Calculations on orthorhombic YIn2AlN4 in Cmmm, No. 65 with PBEsol on HSE06 bands with spin–orbit coupling yield an orientation-averaged electron mobility at 300 K of 964.5 cm2/V·s.
With PBEsol on HSE06 bands with spin–orbit coupling, we obtain for trigonal zinc silicon nitride in P3m1, No. 156 an orientation-averaged electron mobility at 300 K of 504.1 cm2/V·s, an electron mobility in the ab plane at 300 K of 543.2 cm2/V·s, an electron mobility along the c axis at 300 K of 425.9 cm2/V·s, a μe along the stress axis at 300 K of 543.2 cm2/V·s, a mean transverse electron mobility (⊥ to the loading axis, 300 K) of 484.6 cm2/V·s and a 300 K hole mobility μp, avg. over crystal directions of 30.82 cm2/V·s.
Calculations on tetragonal silicon disulfide in I-42d, No. 122 (ε_biax = -1.6% in the (100) plane) with PBEsol on HSE06 bands with spin–orbit coupling yield an orientation-averaged electron mobility at 300 K of 141.2 cm2/V·s, a mean μe in the strained plane at 300 K of 147.0 cm2/V·s, a mobility of electrons along the normal to the strained plane at T = 300 K of 129.6 cm2/V·s, a 300 K hole mobility μp, avg. over crystal directions of 29.16 cm2/V·s, an average hole drift mobility in the plane of strain at 300 K of 33.23 cm2/V·s and a hole mobility μh normal to the plane of strain at 300 K of 21.00 cm2/V·s.
Calculations on rhombohedral ordered Sc0.5In0.5N in R-3m, No. 166 with PBEsol on HSE06 bands with spin–orbit coupling (remark: doubtful) yield an orientation-averaged electron mobility at 300 K of 110.1 cm2/V·s, an electron mobility in the ab plane at 300 K of 107.8 cm2/V·s, an electron mobility along the c axis at 300 K of 114.6 cm2/V·s, a 300 K hole mobility μp, avg. over crystal directions of 166.9 cm2/V·s, a μh in the basal plane at 300 K of 213.8 cm2/V·s and a hole mobility μh along [001] at 300 K of 72.96 cm2/V·s.
With PBEsol on HSE06 bands with spin–orbit coupling, we obtain for ZnGeP2 in P-4m2 (remark: doubtful) an orientation-averaged electron mobility at 300 K of 1525 cm2/V·s, an electron mobility in the ab plane at 300 K of 1485 cm2/V·s, an electron mobility along the c axis at 300 K of 1604 cm2/V·s, a mean μe in the strained plane at 300 K of 1485 cm2/V·s, a mobility of electrons along the normal to the strained plane at T = 300 K of 1604 cm2/V·s and a 300 K hole mobility μp, avg. over crystal directions of 354.7 cm2/V·s. In experiments on ZnGeP2 (chalcopyrite, I-42d), the hole mobility is 20 cm²/(V s).
Calculations on InGaSSe in R3m (-3% biaxial strain in the (0001) plane) with PBEsol on HSE06 bands with spin–orbit coupling yield an orientation-averaged electron mobility at 300 K of 115.0 cm2/V·s, a mean μe in the strained plane at 300 K of 108.3 cm2/V·s, a mobility of electrons along the normal to the strained plane at T = 300 K of 128.4 cm2/V·s, a 300 K hole mobility μp, avg. over crystal directions of 65.69 cm2/V·s, an average hole drift mobility in the plane of strain at 300 K of 98.33 cm2/V·s and a hole mobility μh normal to the plane of strain at 300 K of 0.410 cm2/V·s.
With PBEsol on HSE06 bands with spin–orbit coupling, we obtain for orthorhombic ordered Sc0.25Ga0.5Al0.25N in Pmm2, No. 25 an orientation-averaged electron mobility at 300 K of 825.6 cm2/V·s, a μe along the stress axis at 300 K of 863.1 cm2/V·s, a mean transverse electron mobility (⊥ to the loading axis, 300 K) of 806.8 cm2/V·s, a 300 K hole mobility μp, avg. over crystal directions of 23.95 cm2/V·s, a 300 K mobility of holes in the loading direction of 37.76 cm2/V·s and a μp (⊥ stress, avg., 300 K) of 17.04 cm2/V·s.
Calculations on tetragonal aluminum thiophosphate in I-4, No. 82 (ε_biax = -3% in the (001) plane) with PBEsol on HSE06 bands with spin–orbit coupling yield an orientation-averaged electron mobility at 300 K of 34.58 cm2/V·s, a mean μe in the strained plane at 300 K of 25.89 cm2/V·s, a mobility of electrons along the normal to the strained plane at T = 300 K of 51.95 cm2/V·s, a 300 K hole mobility μp, avg. over crystal directions of 19.44 cm2/V·s, an average hole drift mobility in the plane of strain at 300 K of 17.71 cm2/V·s and a hole mobility μh normal to the plane of strain at 300 K of 22.89 cm2/V·s.
Calculations on GaAlN2 in P3m1 with PBEsol on HSE06 bands with spin–orbit coupling yield an orientation-averaged electron mobility at 300 K of 1156 cm2/V·s, an electron mobility in the ab plane at 300 K of 1235 cm2/V·s and an electron mobility along the c axis at 300 K of 997.9 cm2/V·s. In the lab, Al0.5Ga0.5N (alloy, P63mc) shows an electron mobility of 74 cm²/(V s) (film, 4.4e+18 carriers per cm³, n-type, Si-In co-doped) and an electron mobility of 33.6 cm²/(V s) (film, doped, 1.4e+18 carriers per cm³, 295 K, Hall mobility, van der Pauw Hall effect).
Calculations on trigonal SnInPSe in P3m1, No. 156 with PBEsol on HSE06 bands with spin–orbit coupling yield an orientation-averaged electron mobility at 300 K of 2672 cm2/V·s, an electron mobility in the ab plane at 300 K of 2177 cm2/V·s, an electron mobility along the c axis at 300 K of 3662 cm2/V·s, a 300 K hole mobility μp, avg. over crystal directions of 311.6 cm2/V·s, a μh in the basal plane at 300 K of 89.36 cm2/V·s and a hole mobility μh along [001] at 300 K of 755.9 cm2/V·s.
With PBEsol on HSE06 bands with spin–orbit coupling, we obtain for MgZn2S2Te in P3m1 an orientation-averaged electron mobility at 300 K of 349.8 cm2/V·s, an electron mobility in the ab plane at 300 K of 355.4 cm2/V·s, an electron mobility along the c axis at 300 K of 338.7 cm2/V·s, a 300 K hole mobility μp, avg. over crystal directions of 87.55 cm2/V·s, a μh in the basal plane at 300 K of 131.1 cm2/V·s and a hole mobility μh along [001] at 300 K of 0.519 cm2/V·s.
Calculations on rhombohedral strontium telluride in R3m, No. 160 with PBEsol on HSE06 bands with spin–orbit coupling yield an orientation-averaged electron mobility at 300 K of 38.17 cm2/V·s, an electron mobility in the ab plane at 300 K of 43.48 cm2/V·s, an electron mobility along the c axis at 300 K of 27.57 cm2/V·s, a 300 K hole mobility μp, avg. over crystal directions of 31.65 cm2/V·s, a μh in the basal plane at 300 K of 28.99 cm2/V·s and a hole mobility μh along [001] at 300 K of 36.98 cm2/V·s.
Calculations on Ca2IrH5 in I4mm with PBEsol on HSE06 bands with spin–orbit coupling yield an orientation-averaged electron mobility at 300 K of 39.06 cm2/V·s, an electron mobility in the ab plane at 300 K of 35.33 cm2/V·s and an electron mobility along the c axis at 300 K of 46.51 cm2/V·s.
With PBEsol on HSE06 bands with spin–orbit coupling, we obtain for orthorhombic LiAuS in Cmcm, No. 63 an orientation-averaged electron mobility at 300 K of 66.92 cm2/V·s and a 300 K hole mobility μp, avg. over crystal directions of 40.76 cm2/V·s.
Calculations on cubic TaIrSn in F-43m, No. 216 with PBEsol on HSE06 bands with spin–orbit coupling yield an orientation-averaged electron mobility at 300 K of 385.0 cm2/V·s and a 300 K hole mobility μp, avg. over crystal directions of 76.26 cm2/V·s.
With PBEsol on HSE06 bands with spin–orbit coupling, we obtain for tetragonal MgZn2O3 in I4/mmm, No. 139 an orientation-averaged electron mobility at 300 K of 313.9 cm2/V·s, an electron mobility in the ab plane at 300 K of 317.4 cm2/V·s, an electron mobility along the c axis at 300 K of 307.1 cm2/V·s, a mean μe in the strained plane at 300 K of 317.4 cm2/V·s and a mobility of electrons along the normal to the strained plane at T = 300 K of 307.1 cm2/V·s.
Calculations on tetragonal AgAlSiSe4 in I-4, No. 82 with PBEsol on HSE06 bands with spin–orbit coupling yield an orientation-averaged electron mobility at 300 K of 322.7 cm2/V·s, an electron mobility in the ab plane at 300 K of 352.2 cm2/V·s and an electron mobility along the c axis at 300 K of 263.6 cm2/V·s.
With PBEsol on HSE06 bands with spin–orbit coupling, we obtain for InGaN2 in R-3m (+1.6% biaxial strain in the (10-10) plane) (remark: doubtful) an orientation-averaged electron mobility at 300 K of 424.8 cm2/V·s, a mean μe in the strained plane at 300 K of 407.5 cm2/V·s and a mobility of electrons along the normal to the strained plane at T = 300 K of 459.5 cm2/V·s.
With PBEsol on HSE06 bands with spin–orbit coupling, we obtain for MgZnO2 in Pmmn (-0.75% biaxial strain in the (100) plane) an orientation-averaged electron mobility at 300 K of 241.5 cm2/V·s, a mean μe in the strained plane at 300 K of 254.7 cm2/V·s and a mobility of electrons along the normal to the strained plane at T = 300 K of 215.1 cm2/V·s.
With PBEsol on HSE06 bands with spin–orbit coupling, we obtain for 2H-SiC in P63mc (-4.5% uniaxial strain along [0001]) an orientation-averaged electron mobility at 300 K of 694.5 cm2/V·s, a μe along the stress axis at 300 K of 478.2 cm2/V·s and a 300 K mobility of holes in the loading direction of 848.9 cm2/V·s. When unstrained SiC (phase not stated) is measured, the electron mobility is 1000 cm²/(V s) and the hole mobility is 120 cm²/(V s).
With PBEsol on HSE06 bands with spin–orbit coupling, we obtain for orthorhombic ordered Ga0.5Al0.5As0.5Sb0.5 in Pmm2, No. 25 (ε_biax = -1.6% in the (001) plane) an orientation-averaged electron mobility at 300 K of 2124 cm2/V·s, a mean μe in the strained plane at 300 K of 1887 cm2/V·s, a mobility of electrons along the normal to the strained plane at T = 300 K of 2599 cm2/V·s, a 300 K hole mobility μp, avg. over crystal directions of 1015 cm2/V·s, an average hole drift mobility in the plane of strain at 300 K of 1169 cm2/V·s and a hole mobility μh normal to the plane of strain at 300 K of 706.3 cm2/V·s.
With PBEsol on HSE06 bands with spin–orbit coupling, we obtain for tetragonal lithium gallium sulfide in P-4m2, No. 115 an orientation-averaged electron mobility at 300 K of 256.3 cm2/V·s, an electron mobility in the ab plane at 300 K of 257.0 cm2/V·s, an electron mobility along the c axis at 300 K of 254.9 cm2/V·s, a 300 K hole mobility μp, avg. over crystal directions of 14.48 cm2/V·s, a μh in the basal plane at 300 K of 16.00 cm2/V·s and a hole mobility μh along [001] at 300 K of 11.44 cm2/V·s.
With PBEsol on HSE06 bands with spin–orbit coupling, we obtain for tetragonal ordered MgS0.5Se0.5 in P-4m2, No. 115 (remark: doubtful) an orientation-averaged electron mobility at 300 K of 238.8 cm2/V·s, an electron mobility in the ab plane at 300 K of 236.2 cm2/V·s, an electron mobility along the c axis at 300 K of 244.0 cm2/V·s, a 300 K hole mobility μp, avg. over crystal directions of 14.39 cm2/V·s, a μh in the basal plane at 300 K of 16.99 cm2/V·s and a hole mobility μh along [001] at 300 K of 9.198 cm2/V·s.
Calculations on r-boron nitride in R3m, No. 160 (ε_biax = -0.75% in the (0001) plane) with PBEsol on HSE06 bands with spin–orbit coupling (remark: doubtful: the result may have an error that comes from the set-up or the analysis) yield an orientation-averaged electron mobility at 300 K of 207.2 cm2/V·s, a mean μe in the strained plane at 300 K of 234.8 cm2/V·s, a mobility of electrons along the normal to the strained plane at T = 300 K of 152.0 cm2/V·s, a 300 K hole mobility μp, avg. over crystal directions of 143.2 cm2/V·s, an average hole drift mobility in the plane of strain at 300 K of 202.1 cm2/V·s and a hole mobility μh normal to the plane of strain at 300 K of 25.48 cm2/V·s. Experimentally, BN (cubic, F-43m) has a hole mobility of 500 cm²/(V s) (5e+18 carriers per cm³, Hall mobility, p-type). Experimentally, unstrained BN (cubic, F-43m) has an electron mobility of 200 cm²/(V s) (300 K).